* MgCdSi2As4 in I-4, no. 82: PET-MAD-S 1.6 (machine-learned potential) (remark: without LO-TO splitting) maximum zone-center phonon frequency (no LO-TO splitting) 384 1/cm
* RuNiZn2 in P4/mmm, no. 123, cell parameters taken from FeNiZn2: GGA-PBEsol (remark: without LO-TO splitting) maximum zone-center phonon frequency (no LO-TO splitting) 291 1/cm
* LaRhP in I41md, no. 109, under uniaxial strain of -0.8% in the [110] direction: HSE06 (remark: without LO-TO splitting) maximum zone-center phonon frequency (no LO-TO splitting) 324 1/cm
* Ga2AlP2Sb in P3m1, at 6 GPa: r²SCAN (remark: without LO-TO splitting) maximum zone-center phonon frequency (no LO-TO splitting) 458 1/cm
* Ba2AgCuSb2 in P-6m2, no. 187, cell parameters taken from Ba2AgCuAs2: HSE06 (remark: without LO-TO splitting) maximum zone-center phonon frequency (no LO-TO splitting) 219 1/cm
* LaAu5F8 in I-4m2, no. 119: HSE06 (remark: without LO-TO splitting) maximum zone-center phonon frequency (no LO-TO splitting) 514 1/cm
* CaZn3S2Se2 in Amm2, no. 38: PET-OMat-S (machine-learned potential) (remark: without LO-TO splitting) maximum zone-center phonon frequency (no LO-TO splitting) 313 1/cm
* Pb2CdI6 in P-31m, no. 162, (0001) biaxial strain, ε = -1.5%: HSE06+D3 (remark: without LO-TO splitting) maximum zone-center phonon frequency (no LO-TO splitting) 123 1/cm
* Rb2NaInI4 in P2/m, no. 10, (100) biaxial strain, ε = -0.75%: r²SCAN (remark: without LO-TO splitting) maximum zone-center phonon frequency (no LO-TO splitting) 113 1/cm
* Sb2Al3As5 in I-4m2, no. 119, at p = 3 GPa: MACE-MPA-0 (machine-learned potential) (remark: without LO-TO splitting) maximum zone-center phonon frequency (no LO-TO splitting) 365 1/cm
* Pb2Ge2STe3 in R3m: GGA-PBEsol (remark: without LO-TO splitting) maximum zone-center phonon frequency (no LO-TO splitting) 197 1/cm
* Ru2Ni3Ag in P4/mmm, no. 123: MACE-MPA-0 (machine-learned potential) (remark: without LO-TO splitting) maximum zone-center phonon frequency (no LO-TO splitting) 213 1/cm
* WSnO4 in Pnna, +1.5% biaxial strain in the (100) plane: r²SCAN (remark: without LO-TO splitting) maximum zone-center phonon frequency (no LO-TO splitting) 972 1/cm; vs measured: unstrained WSnO4 (Pnna): highest zone-centre phonon 778 cm⁻¹ (powder, micro-Raman spectroscopy)
* MgLi2SnTe4 in I-4, no. 82: GGA-PBEsol (remark: without LO-TO splitting) maximum zone-center phonon frequency (no LO-TO splitting) 331 1/cm
* Co4NiPtGa6 in I4/mmm, at 5 GPa: r²SCAN (remark: without LO-TO splitting) maximum zone-center phonon frequency (no LO-TO splitting) 302 1/cm
* ScInZnSe3 in Cmcm, no. 63, biaxially strained by +2% in the (010) plane, cell otherwise fixed: GGA-PBEsol (remark: without LO-TO splitting) maximum zone-center phonon frequency (no LO-TO splitting) 251 1/cm
* InCu in P63/mmc, at 10 GPa: PET-MAD-S 1.6 (machine-learned potential) (remark: without LO-TO splitting) maximum zone-center phonon frequency (no LO-TO splitting) 288 1/cm
* Cd2Mg3S2Te3 in R3m, -1% biaxial strain in the (0001) plane: r²SCAN (remark: without LO-TO splitting) maximum zone-center phonon frequency (no LO-TO splitting) 313 1/cm
* ordered Ge0.75Si0.25 in Pmma, no. 51, (010) biaxial strain, ε = +1.5%: r²SCAN (remark: without LO-TO splitting) maximum zone-center phonon frequency (no LO-TO splitting) 396 1/cm
* NiZnAl4 in I41/amd: GGA-PBEsol (remark: without LO-TO splitting) maximum zone-center phonon frequency (no LO-TO splitting) 334 1/cm
* LiBaAgVSe4 in I-4, no. 82: r²SCAN (remark: without LO-TO splitting) maximum zone-center phonon frequency (no LO-TO splitting) 333 1/cm
* orthorhombic perovskite BiInO3 in Pna21, no. 33, biaxially strained by +1.5% in the (010) plane, cell otherwise fixed: GGA-PBEsol (remark: without LO-TO splitting) maximum zone-center phonon frequency (no LO-TO splitting) 551 1/cm
* TiWNiAl in F-43m, no. 216: r²SCAN (remark: without LO-TO splitting) maximum zone-center phonon frequency (no LO-TO splitting) 318 1/cm
* BaPt4Cd in F-43m, +2% biaxial strain in the (001) plane, other dimensions held: HSE06 (remark: without LO-TO splitting) maximum zone-center phonon frequency (no LO-TO splitting) 177 1/cm
* Bi2OS2 in Cmc21, no. 36: r²SCAN (remark: without LO-TO splitting) maximum zone-center phonon frequency (no LO-TO splitting) 465 1/cm
* Ta9Sn2Pb in C2/m, -3.6% biaxial strain in the (100) plane, other dimensions held: PET-OMAD-S (machine-learned potential) (remark: without LO-TO splitting) maximum zone-center phonon frequency (no LO-TO splitting) 242 1/cm
* Li2Mg2InGaO6 in C2, no. 5: MACE-MPA-0 (machine-learned potential) (remark: without LO-TO splitting) maximum zone-center phonon frequency (no LO-TO splitting) 584 1/cm
* ordered Si0.5Ge0.5S2 in I41/a, no. 88: rVV10 (remark: without LO-TO splitting) maximum zone-center phonon frequency (no LO-TO splitting) 560 1/cm
* AgAlSiS4 in I-4: GGA-PBEsol (remark: without LO-TO splitting) maximum zone-center phonon frequency (no LO-TO splitting) 507 1/cm
* InGaB4N6 in Cm, no. 8: PET-OMat-S (machine-learned potential) (remark: without LO-TO splitting) maximum zone-center phonon frequency (no LO-TO splitting) 1286 1/cm
* NiZrF6 in Fm-3m, no. 225, (001) biaxial strain, ε = -0.75%: GGA-PBEsol (remark: without LO-TO splitting) maximum zone-center phonon frequency (no LO-TO splitting) 671 1/cm
* ScCu3In2O6 in P-3m1, no. 164: PET-MAD-S 1.6 (machine-learned potential) (remark: without LO-TO splitting) maximum zone-center phonon frequency (no LO-TO splitting) 723 1/cm